Computed values

Within DFT (PBEsol), Pb4Hg3S6Se (R3m) is found to have a hole effective mass (harmonic mean over directions) of 0.776 mₑ.

C20H12F2N4O4 (Cc) was studied in HSE06+D3(BJ) (remark: doubtful: the cells may differ in a second way, such as a distortion that only some of them made, so their differences needn't come from the stated change), where its calculated min. direct gap equals 2.317 eV and its hole effective mass (harmonic mean over directions) equals 7.163 mₑ.

intermetallic Cu7Au2 (P-31m) was studied in EAM (force field) (remark: without LO-TO splitting), where its maximum zone-center phonon frequency (no LO-TO splitting) equals 212 cm-1.

C6H16O14 (P-1) (at 2 GPa) was studied in GW (G0W0 from HSE06), where its calculated min. direct gap equals 8.983 eV.

intermetallic Mn2AlPt (P4/mmm) was studied in r2SCAN meta-GGA (remark: not the ground state), where its near-Fermi-level density of states (DOS, window half-width ≈ 0.2 eV) equals 0.329 states/eV per atom, its Fermi-surface average of vF equals 5.229 10⁵ m/s, its spin polarisation of the electronic states near the Fermi level equals -38.60 %, its G_VRH equals 74.77 GPa, its Young's modulus E in the Hill approximation equals 192.0 GPa and its elastic stiffness c11 equals 198.6 GPa.

As measured, Sr2RuO4 (K2NiF4 type, I4/mmm) at ambient pressure has a = 3.875, c = 12.728 Å and a density of 5.911 g/cm³. Within r2SCAN meta-GGA, layered perovskite SRO214 (I4/mmm) (at 15 GPa) is found to have an a-axis lattice constant of 3.759 Å, a lattice parameter c of 12.42 Å, a density ρ of 6.438 g/cc, a mean NN distance of 2.056 Å, a shortest O–neighbor distance in the first coordination shell of 1.880 Å and a maximum distance from O to its first-shell neighbors of 2.041 Å.

Ta2WRu4Co (C2/m) was studied in DFT (PBEsol), where its near-Fermi-level density of states (DOS, window half-width ≈ 0.2 eV) equals 1.078 states/eV per atom.

the chromium manganese iodide CrMn2I6 (C2/m) was studied in BEEF-vdW, where its maximum site-projected spin moment equals 4.420 Bohr magnetons.

hexagonal MnNiSi was studied in DFT-LDA, where its formation energy equals -0.45 eV atom⁻¹.

Within DFT-LDA, Ag2BiAsSe4 (Imma) (remark: doubtful: it includes the strain energy of another functional's geometry) is found to have a formation energy of -0.13 eV atom⁻¹.

Within r2SCAN meta-GGA, FeAlSi2 (Cmcm) is found to have a volume per atom of 12.8 Å³/atom.

intermetallic CsSrBi (P4/nmm) (at 1 GPa) was studied in DFT-LDA, where its electron effective mass m* equals 0.17 mₑ.

Within DFT-LDA, intermetallic Mg6Rh2Pt (P-3m1) (remark: doubtful: it includes the strain energy of another functional's geometry) is found to have a formation energy of -0.44 eV atom⁻¹.

Within DFT (PBEsol), the magnesium titanium sulfide MgTiS3 (C2/c) (on the lattice of MgSiS3) is found to have a calculated band-gap energy of 1.23 eV.

the indium gallium aluminum nitride InGa2Al4N7 (R3m) was studied in r2SCAN-L, where its electron effective mass m* equals 0.30 mₑ.

iron digermanide (FeGe2) (P42/mnm) was studied in SevenNet-l3i5 (machine-learned potential), where its frequency of the lowest Γ-point optical mode (negative values denote imaginary frequencies) equals 32.03 cm-1.

Li3SbS4 (I4/mmm) (at 6 GPa) was studied in HSE06 hybrid DFT, where its calculated band-gap energy equals 0.00 eV.

the gold lead antimonide Au2PbSb (P4/mmm) was studied in DFT (PBEsol), where its near-Fermi-level density of states (DOS, window half-width ≈ 0.2 eV) equals 0.441 states/eV per atom and its Fermi-surface average of vF equals 11.17 10⁵ m/s.

KCN (R3m) was studied in HSE12, where its calculated band-gap energy equals 7.27 eV.

Within SevenNet-l3i5 (machine-learned potential), Mn4Ga2GeC (P-3m1) is found to have a G_VRH of 41.76 GPa, a Young's modulus E in the Hill approximation of 108.5 GPa, an elastic stiffness c11 of 108.9 GPa, an elastic stiffness c12 of 53.07 GPa, an elastic stiffness c13 of 89.75 GPa and an elastic stiffness c33 of 215.1 GPa.

Sb4Te3 (R-3m) (-1.5% biaxial strain in the (0001) plane) was studied in SevenNet-l3i5+D3(BJ) (machine-learned potential), where its energy relative to the unstrained structure equals 2.089 meV per atom and its average in-plane stress (σxx + σyy)/2 (tensile > 0) equals -0.724 GPa.

intermetallic Ru7Pt (Fmm2) (-2% uniaxial strain along [010]) was studied in PET-MAD-S 1.6 (machine-learned potential), where its volume per atom equals 13.6 Å³/atom.

ilmenite-type magnesium metasilicate (-4.5% uniaxial strain along [1-100]) was studied in DFT (PBEsol), where its hole effective mass (harmonic mean over directions) equals 1.395 mₑ, its energy relative to the unstrained structure equals 22.19 meV per atom and its longitudinal stress in uniaxial tension (+) or compression (−) equals -17.75 GPa.

Within DFT-LDA, Sb2GaP2As (I4mm) is found to have a calculated band-gap energy of 0.00 eV.

the magnesium cadmium zinc sulfide Mg3Cd2ZnS6 (P3m1) was studied in MACE-MPA-0+D3(BJ) (machine-learned potential), where its volume per atom equals 22.8 Å³/atom.

In experiments on unstrained Cr2N (P-31m), the volume is 9.97 Å³/atom (diffraction). Within r2SCAN meta-GGA, β-chromium heminitride (+2% uniaxial strain along [1-100]) is found to have a volume per atom of 9.6 Å³/atom.

the palladium niobium selenide PdNbSe (P213) was studied in r2SCAN meta-GGA, where its near-Fermi-level density of states (DOS, window half-width ≈ 0.4 eV) equals 0.980 states/eV per atom.

Within r2SCAN meta-GGA, MgIn2Se2Te2 (C2) is found to have a volume per atom of 32.6 Å³/atom.

copper(I) tetracyanoborate (CuBC4N4) (P-43m) (-1% biaxial strain in the (110) plane) was studied in PET-OMat-S (machine-learned potential), where its volume per atom equals 16.0 Å³/atom.

Within HSE06+D3, C5N4 (R3c) is found to have a volume per atom of 15.0 Å³/atom.

Within PBEsol+DMFT, Ta2MoGe2Si4 (C2) is found to have a highest long-lived on-site d-electron moment in the paramagnetic (PM) phase of 0.096 Bohr magnetons, a max. instantaneous d moment of 1.722 Bohr magnetons and a quasiparticle mass renormalization of 1.028.

Within SevenNet-0 (machine-learned potential), InSeO3Cl (P21/m) (remark: without LO-TO splitting) is found to have a maximum zone-center phonon frequency (no LO-TO splitting) of 776 cm-1.